chromium sulfur bromide [Pmmn, orthorhombic], ferromagnetic order by rev-vdW-DF2 → largest spin moment on one atom 2.885 μB; vs expt.: CrSBr (orthorhombic FeOCl-type, Pmmn): ordered moment = 3.09 μB (for Cr, 1.8 K, neutron powder diffraction)
Co3F12K2Zr [R-3m, rhombohedral] by PBE+U → largest spin moment on one atom 2.790 μB
Fe4MnV [P-6m2, hexagonal], (0001) plane strained biaxially by +1.5% by WC (remark: doubtful) → largest spin moment on one atom 3.102 μB
AgCu3F12V2 [Cmmm, orthorhombic] by DFT-r2SCAN → largest spin moment on one atom 1.840 μB
Ca7MnO12Rh2 [R32, rhombohedral] by PBE+U → largest spin moment on one atom 4.410 μB
β-manganese(IV) oxide, (001) plane strained biaxially by -1% by DFT-r2SCAN → largest spin moment on one atom 2.368 μB; vs expt.: unstrained MnO2 (P42/mnm): ordered moment = 2.34 μB (for Mn)
chromium difluoride [P2_1/c, monoclinic], (100) plane strained biaxially by +2.4% by PBEsol+U → largest spin moment on one atom 3.130 μB; vs expt.: unstrained CrF2 (distorted rutile, P21/c): ordered moment = 4 μB (for Cr)
Cs3CoBr5 [I4/mcm], +2% biaxial strain in the (001) plane, other dimensions held by rSCAN → largest spin moment on one atom 2.463 μB
AsBiCaMn [I4/mmm, tetragonal], biaxially strained by +4.5% in the (001) plane, cell otherwise fixed by DFT-PBEsol → largest spin moment on one atom 3.612 μB
Be3CoFe8O16 [P-4m2, tetragonal] by DFT-r2SCAN → largest spin moment on one atom 4.100 μB
CsLiCoF4 [P4/mmm] by HSE03 → largest spin moment on one atom 2.589 μB
ordered MnSe0.75Te0.25 [Pmm2, orthorhombic], uniaxial strain ε = -2.4% along [100] by r²SCANh → largest spin moment on one atom 4.378 μB
CsFe12Zn [Fm-3c, cubic] by DFT-PBE → largest spin moment on one atom 2.580 μB
Cl4Gd3LaO4 [Amm2, orthorhombic] by PBE+U → largest spin moment on one atom 6.840 μB
CrFeO3 [R-3, rhombohedral], uniaxial strain ε = -2.4% along [0001] by DFT-PBE → largest spin moment on one atom 3.765 μB, energy relative to the unstrained cell 3.498 meV/atom, uniaxial stress, positive in tension -4.404 GPa
Cs4IrPtF12 [P-3m1] by PW91 → largest spin moment on one atom 0.665 μB